{"compound": "V2TaTiC4", "space_group": "P2/c", "system": "-0.75% biaxial strain in the (100) plane", "method": "PET-OMAD-S (machine-learned potential)", "volume [Å³/atom]": 9}
{"compound": "Co12Nb2P7", "space_group": "P-6", "method": "DFT-PBE", "volume [Å³/atom]": 11}
{"compound": "Hg2Pt", "space_group": "P4/mmm", "system": "+3% uniaxial deformation along [110]", "method": "MS2", "volume [Å³/atom]": 22, "measured": "unstrained Hg2Pt (P4/mmm): volume = 21.33 Å³/atom (diffraction)"}
{"compound": "AlC5Ta3Zr", "space_group": "R3m", "system": "-1.5% uniaxial deformation along [0001]", "method": "DFT (LDA)", "volume [Å³/atom]": 11}
{"compound": "BaHf2O6Pb", "space_group": "Amm2", "method": "MACE-MPA-0 (machine-learned potential)", "volume [Å³/atom]": 15}
{"compound": "NbSi4TaZr2", "space_group": "P2/m", "system": "under biaxial strain of -2% in the (100) plane", "method": "PET-OMAD-S (machine-learned potential)", "volume [Å³/atom]": 17}
{"compound": "InN4ScY2", "space_group": "I4/mmm", "system": "under biaxial strain of -2% in the (110) plane", "method": "DFT-PBE", "volume [Å³/atom]": 13}
{"compound": "GeO8SiSn2", "space_group": "Immm", "system": "under biaxial strain of -1.5% in the (001) plane", "method": "PET-MAD-S 1.6 (machine-learned potential)", "volume [Å³/atom]": 10}
{"compound": "Sn2SSe", "space_group": "R-3m", "system": "-2% biaxial strain in the (10-10) plane", "method": "TPSS", "volume [Å³/atom]": 25}
{"compound": "O6Pb2SnTi", "space_group": "P4/mmm", "method": "DFT-PBE", "volume [Å³/atom]": 13}
{"compound": "AsGa3P2", "space_group": "P3m1", "method": "DFT-PBE", "volume [Å³/atom]": 22}
{"compound": "Sr2HfTiO6", "space_group": "P4/m", "system": "-1.5% uniaxial strain along [001]", "method": "DFT-PBEsol", "volume [Å³/atom]": 13}
{"compound": "HfSi4TaTi2", "space_group": "Pmmm", "method": "PET-OMat-S (machine-learned potential)", "volume [Å³/atom]": 16}
{"compound": "Cd3Sb2", "space_group": "Pn-3m", "method": "DFT-PBEsol", "volume [Å³/atom]": 30}
{"compound": "PdSi2Ti", "space_group": "Pmn2_1", "method": "PET-MAD-S 1.6 (machine-learned potential)", "volume [Å³/atom]": 14}
{"compound": "H2LiO2Rb", "space_group": "Pm", "method": "DFT-PBEsol", "volume [Å³/atom]": 14}